Q: What does PBEsol give for Fr2Rb3KH6 (Cm, monoclinic)?
A: The polycrystalline shear wave velocity is 1.508 km s⁻¹, the θD from the mean sound velocity is 164.6 K and the directional harmonic mean hole mass ⟨1/mh*⟩⁻¹ is 0.672 m_e.

Task: estimate the PET-MAD-S 1.6 (machine-learned potential) result for ScPtIn (P-62m, hexagonal).
Answer: formation energy -1.0 eV per atom

Q: What does PBEsol give for CaZn3SeTe3 (R3m, rhombohedral) (remark: doubtful: the cell is unstable against strain in DFT)?
A: The C11 is 67.36 GPa, the C12 is 34.93 GPa, the C13 is 28.64 GPa, the C33 is 81.28 GPa and the C44 is -11.83 GPa.

Q: What does HISS give for RbBe2F5 (C2) (+4.5% shear strain between [001] and [010])?
A: The calculated lowest direct band-gap energy E_dir is 10.51 eV, the strain-induced change in total energy is 1.039 meV/atom and the σ_shear is 0.517 GPa.

Task: estimate the MACE-MPA-0 (machine-learned potential) result for Ga5In3N8 (P3m1, trigonal).
Answer: formation energy -0.3 eV per atom

Task: estimate the LDA result for In4Bi3N (P-43m, cubic).
Answer: atomic volume 30 Å^3/atom

Task: estimate the PBEsol result for Mg3ZnZr4Rh4 (I4mm, tetragonal).
Answer: longitudinal sound velocity vl (polycrystalline) 4.955 km s⁻¹, polycrystalline shear wave velocity 2.778 km s⁻¹ and θD from the mean sound velocity 356.5 K

Q: What does SevenNet-l3i5 (machine-learned potential) give for WTiSi3C5 (P3m1, trigonal) (-1.6% [11-20] uniaxial strain) (remark: without LO-TO splitting)?
A: The ω_max(Γ) is 821 cm⁻¹.

Q: What does r2SCAN give for MgCd6Se6Te (R3m, rhombohedral)?
A: The unit-cell parameter a is 4.369 Å, the unit-cell parameter c is 74.80 Å, the density ρ is 5.239 g cm⁻³ and the mean nearest-neighbor separation is 2.649 Å.

Q: What does HSE03+SOC give for YRhInGa4 (P4/mmm) (remark: doubtful: differences from other cells or methods may come from unequal k-meshes, smearings or other settings)?
A: The average DOS within approximately ±0.2 eV of the Fermi level is 0.269 states/eV per atom.

Task: estimate the PBEsol result for Li2PbCl4 (C2/m, monoclinic).
Answer: B0 11 GPa

Task: estimate the PBEsol result for BaCu2AlS4 (I-42m).
Answer: C33 68.86 GPa, C44 21.61 GPa, Hill-averaged Poisson ratio 0.348, longitudinal sound velocity vl (polycrystalline) 4.764 km s⁻¹, polycrystalline shear wave velocity 2.300 km s⁻¹ and θD from the mean sound velocity 282.4 K

Task: estimate the PET-OMAD-S (machine-learned potential) result for Cu2InGaO4 (C2/m, monoclinic).
Answer: B0 143 GPa

Q: What does PBEsol give for Ni5Au (P4/mmm, tetragonal)?
A: The polycrystalline shear wave velocity is 2.591 km s⁻¹ and the θD from the mean sound velocity is 382.6 K.

Q: What does HSE06 give for NbW (Cmm2)?
A: The calculated band gap is 0.0 eV.

Task: estimate the PBEsol result for silver(II) sulfate (AgSO4) (P-1, triclinic) (ε_biax = -3% in the (010) plane) (remark: without LO-TO splitting).
Answer: ω_max(Γ) 1069 cm⁻¹
Experiment gives unstrained AgSO4 (beta, monoclinic CuSO4-related, P21/c) a highest zone-centre phonon of 1184 cm⁻¹ (powder, Raman spectroscopy).

Task: estimate the HSE06 result for Mo7Ge (Pm-3, cubic) (remark: doubtful: it includes the strain energy of another functional's geometry).
Answer: formation energy 0.0 eV per atom

Task: estimate the PBEsol result for Nb2WMo9 (Immm, orthorhombic).
Answer: average DOS within approximately ±0.4 eV of the Fermi level 0.564 states/eV per atom, polycrystalline shear modulus in the Voigt-Reuss-Hill approximation 123.2 GPa, VRH Young's modulus 320.6 GPa, maximum zone-centre phonon frequency ω_max of the modelled cell 267.7 cm⁻¹, Hill-averaged Poisson ratio 0.301 and longitudinal sound velocity vl (polycrystalline) 6.304 km s⁻¹

Task: estimate the r²SCAN+rVV10 result for Pb2TeBr2 (C2/m, monoclinic).
Answer: atomic volume 35 Å^3/atom

Task: estimate the SevenNet-0+D3(BJ) (machine-learned potential) result for LiAg4F5 (I4/m, tetragonal).
Answer: atomic volume 13 Å^3/atom

Task: estimate the r2SCAN result for Cd2Zn3S4Se (I-4m2, tetragonal) (cell parameters taken from Mg2Zn3S4Se).
Answer: static dielectric constant ε0 9

Task: estimate the LDA result for LiHTe (Ama2, orthorhombic) (remark: doubtful).
Answer: electron effective mass 0.43 m_e

Q: What does LDA give for TiHf2Nb3C3 (R3, rhombohedral)?
A: The average DOS within approximately ±0.2 eV of the Fermi level is 1.002 states/eV per atom.

Q: What does r2SCAN give for Li2InGaS4 (I-4, tetragonal) (under 8 GPa)?
A: The static dielectric constant ε0 is 7.

Q: What does PET-OMat-S (machine-learned potential) give for palladium monosilicide (PdSi) (P4/nmm, tetragonal)?
A: The formation energy is -0.5 eV per atom.
When PdSi (Pnma) is measured, the formation enthalpy is -54 kJ/mol.

Q: What does PBEsol give for MgY2Cu (P4mm, tetragonal) (cell parameters taken from MgY2Ag)?
A: The calculated band gap is 0.0 eV.

Task: estimate the HSE06 result for ZnCd3As4P4 (P1).
Answer: density ρ 4.983 g cm⁻³, mean nearest-neighbor separation 2.402 Å, unit-cell parameter a 5.893 Å, b 6.037 Å, unit-cell parameter c 8.705 Å and mean interatomic distance between cadmium and its 4 nearest neighbouring atoms 2.673 Å

Task: estimate the SCAN+rVV10 result for InGaNSb (Pmn21, orthorhombic).
Answer: average DOS within approximately ±0.2 eV of the Fermi level 0.255 states/eV per atom

Task: estimate the SG4 result for Y2PdPtAu2Ag2 (C222, orthorhombic).
Answer: formation energy -0.6 eV per atom

Q: What does TM give for In4GaSb5 (R3m, rhombohedral) (remark: doubtful: the cell isn't fully relaxed)?
A: The average DOS within approximately ±0.2 eV of the Fermi level is 0.037 states/eV per atom.

Task: estimate the HSE06 result for TiW4 (R-3m, rhombohedral).
Answer: atomic volume 16 Å^3/atom

Task: estimate the PBEsol result for Y2BiO2 (I4/mmm, tetragonal) (ε_biax = +2.4% in the (100) plane) (remark: doubtful).
Answer: strain-induced change in total energy 6.964 meV/atom